Task: estimate the DFT-PBEsol result for trigonal GeSi$_{3}$O$_{8}$ (P3).
Answer: average volume per atom 16.3 Å^3/atom

Task: estimate the DFT (LDA) result for rhombohedral SnGeSi$_{6}$ (R3m) (under 2 GPa).
Answer: average volume per atom 20.8 Å^3/atom

Task: estimate the DFT-r2SCAN result for trigonal Cu$_{2}$CdSnO$_{4}$ (P$\bar{3}$m1) (-0.8% equibiaxial strain in (11$\bar{2}$0)).
Answer: average volume per atom 14.4 Å^3/atom

Q: What does rev-vdW-DF2 give for WMoSe4 (P-6m2)?
A: The average volume per atom is 20.6 Å^3/atom.

Task: estimate the GFN1-xTB (tight binding) result for tetragonal AlGa$_{2}$P$_{3}$ (I$\bar{4}$m2).
Answer: average volume per atom 22.1 Å^3/atom

In the lab, Cs2LiYCl6 (Fm-3m) shows a volume of 28.82 Å³/atom (diffraction).
Q: What does DFT-PBE give for elpasolite Cs$_{2}$LiYCl$_{6}$ (Fm$\bar{3}$m)?
A: The average volume per atom is 29.9 Å^3/atom.

In experiments on InAs (F-43m), the volume is 27.79 Å³/atom (diffraction).
Q: What does PBE+D3(BJ) give for tetragonal InAs (P4/nmm)?
A: The average volume per atom is 23.4 Å^3/atom.

Task: estimate the r2SCAN+D3(BJ) result for rhombohedral Ge$_{2}$O$_{3}$H$_{2}$ (R$\bar{3}$).
Answer: average volume per atom 12.9 Å^3/atom

Experiment gives SiC (F-43m) a volume of 10.35 Å³/atom (diffraction).
Q: What does MEAM (force field) give for 3C-SiC (F-43m)?
A: The average volume per atom is 10.4 Å^3/atom.

Q: What does PET-OMat-S (machine-learned potential) give for tetragonal TlCuSnN$_{2}$ (P$\bar{4}$m2)?
A: The average volume per atom is 19.2 Å^3/atom.

Experiment gives Ru2Si3 (P-4c2) a volume of 13.47 Å³/atom (diffraction).
Task: estimate the DFT-PBEsol result for tetragonal Ru$_{2}$Si$_{3}$.
Answer: average volume per atom 13.6 Å^3/atom

Q: What does PBE+U give for Ca4Fe2O7 (Cmce)?
A: The average volume per atom is 13.0 Å^3/atom.

Q: What does DFT-PBE give for trigonal FeAl$_{2}$F$_{9}$ (P$\bar{3}$m1) (+1% equibiaxial strain in (0001))?
A: The average volume per atom is 13.3 Å^3/atom.

Task: estimate the PET-OMAD-S (machine-learned potential) result for cubic YGe$_{2}$TaO$_{6}$ (Fm$\bar{3}$m).
Answer: average volume per atom 14.0 Å^3/atom

Task: estimate the PET-MAD-S 1.6 (machine-learned potential) result for WMoGeSi3 (Cm).
Answer: average volume per atom 13.7 Å^3/atom

Task: estimate the PET-OMat-S (machine-learned potential) result for orthorhombic MgHf$_{2}$O$_{5}$ (Cmcm) (uniaxial strain ε = +2.25% along [001]).
Answer: average volume per atom 13.6 Å^3/atom

Task: estimate the DFT (LDA) result for rhombohedral SnGeSi$_{3}$ (R3m).
Answer: average volume per atom 22.4 Å^3/atom

Task: estimate the DFT-PBE result for trigonal Cu$_{2}$InScO$_{4}$ (P$\bar{3}$1m).
Answer: average volume per atom 13.6 Å^3/atom

Measurements on unstrained TiS2 (C2/m) find a volume of 39.12 Å³/atom (diffraction).
Q: What does DFT-PBEsol give for spinel TiS$_{2}$ (+0.75% equibiaxial strain in (001))?
A: The average volume per atom is 18.7 Å^3/atom.

Task: estimate the CHGNet 0.3.0 (machine-learned potential) result for orthorhombic Co$_{2}$NiSi$_{6}$ (Immm).
Answer: average volume per atom 12.9 Å^3/atom

Q: What does rev-vdW-DF2 give for rhombohedral PbMgS$_{2}$ (R3m) (under 3 GPa)?
A: The average volume per atom is 26.3 Å^3/atom.

Q: What does r2SCAN+D4 give for trigonal Mg$_{2}$ZnO$_{3}$ (P$\bar{3}$m1) (uniaxial strain ε = -1.6% along [0001])?
A: The average volume per atom is 9.3 Å^3/atom.

Q: What does DFT (LDA) give for CaZnBiF (P-6m2) (at 6 GPa)?
A: The average volume per atom is 25.8 Å^3/atom.

Q: What does DFT-PBE give for orthorhombic WPt (Pmma)?
A: The average volume per atom is 15.5 Å^3/atom.

Task: estimate the DFT-PBEsol result for tetragonal Sc$_{3}$In$_{2}$N$_{5}$ (I4/mmm) (+0.75% equibiaxial strain in (110)).
Answer: average volume per atom 11.9 Å^3/atom

Task: estimate the DFT-PBEsol result for rhombohedral MgCdAlGa$_{3}$O$_{8}$ (R3m).
Answer: average volume per atom 10.8 Å^3/atom

In the lab, Ti3Al (P63/mmc) shows a volume of 16.72 Å³/atom (300 K, diffraction).
Task: estimate the MACE-MPA-0 (machine-learned potential) result for cubic Ti$_{3}$Al (Fm$\bar{3}$m).
Answer: average volume per atom 16.2 Å^3/atom

Experiment gives ZnSe (F-43m) a volume of 22.55 Å³/atom (diffraction).
Q: What does MACE-MPA-0 (machine-learned potential) give for sphalerite ZnSe?
A: The average volume per atom is 23.7 Å^3/atom.

Q: What does PET-OMAD-S (machine-learned potential) give for monoclinic Rb$_{4}$Si$_{2}$GeCS$_{2}$ (Cm) (uniaxial strain ε = +1.6% along [100])?
A: The average volume per atom is 27.4 Å^3/atom.

Task: estimate the DFT-PBE result for tetragonal InGa$_{2}$SbN$_{4}$ (P$\bar{4}$2m).
Answer: average volume per atom 14.5 Å^3/atom

Task: estimate the MACE-MPA-0 (machine-learned potential) result for orthorhombic PtNiSi$_{2}$ (Pmn2$_{1}$) (uniaxial strain ε = +0.75% along [010]).
Answer: average volume per atom 13.8 Å^3/atom

Q: What does DFT-PBE give for HfTi3Si4 (P21/m) (P21/m order with 30% unlike pairs)?
A: The average volume per atom is 15.5 Å^3/atom.